Computed values

We ran HISS+SOC on β-arsenic telluride and found that its calculated widest gap near the Fermi level is 0.399 eV and its calculated gap between filled and empty levels is 0.399 eV. Experimentally, As2Te3 (alpha, monoclinic, C2/m) has a band gap of 0.46 eV. When a silver substitutional on gold in Al3 Au1 Sc2 (R-3m) (on 1 of 8 sublattice sites) is calculated with TASK, the density of states within about 0.4 eV of the Fermi level is 0.590 states/eV per atom.